Computed values

Cl2 I1 N1 Zn3 (Pm, no. 6) was studied in r²SCAN, where its static dielectric constant equals 7.8.
KAg2YCl6 (R-3) was studied in r²SCAN, where its static dielectric constant equals 6.6.
LiAgGeO3 (P212121) was studied in GGA-PBEsol (remark: doubtful), where its static dielectric constant equals 10.8.
Within r²SCAN, ordered SrZr0.5Ti0.5N2 (P4mm, no. 99) (remark: doubtful: two programs disagree under PBEsol) is found to have a static dielectric constant of 24.1.
LaLuS3 (Cmcm) was studied in GGA-PBEsol (remark: doubtful), where its static dielectric constant equals 18.8.
Within GGA-PBEsol, MgTiIrGa intermetallic (F-43m, no. 216) (remark: doubtful) is found to have a static dielectric constant of 36.9.
Within GGA-PBEsol, the barium hafnium oxide Ba6HfO8 (Fm-3m, no. 225) (pressurized to 1 GPa) is found to have a static dielectric constant of 25.0.
the lithium mercury bromide Li2HgBr4 (I-42m, no. 121) (pressurized to 0.5 GPa) was studied in GGA-PBEsol, where its static dielectric constant equals 6.7.
Al7 As2 P4 Sb1 (P1, no. 1) was studied in GGA-PBEsol, where its static dielectric constant equals 11.4.
the rubidium bismuth oxide RbBiO2 (C2/c, no. 15) was studied in r2SCAN+D3(BJ), where its static dielectric constant equals 11.4.
SrBO3 (P1) was studied in GGA-PBEsol, where its static dielectric constant equals 7.4.
Within GGA-PBEsol, the beryllium osmium germanide BeOsGe (I4mm, no. 107) is found to have a static dielectric constant of 38.6.
Within r²SCAN, InGaAl2P4 (Cm) (-3% biaxial strain in the (001) plane) is found to have a static dielectric constant of 10.5.
ordered SnSe0.5S1.5 (R-3m, no. 166) was studied in GGA-PBEsol (remark: doubtful), where its static dielectric constant equals 14.6.
Within GGA-PBEsol, rutile GeO2 (P42/mnm) (-2.25% biaxial strain in the (110) plane, other dimensions held) is found to have a static dielectric constant of 13.0. Measurements on unstrained GeO2 (P42/mnm) find a static permittivity of 14.5 (single crystal, in the basal plane, infrared reflectance).
Within r²SCAN, ordered Cs1.5Rb0.5Te (P-4m2, no. 115) (-1.5% (001) biaxial strain) is found to have a static dielectric constant of 5.8.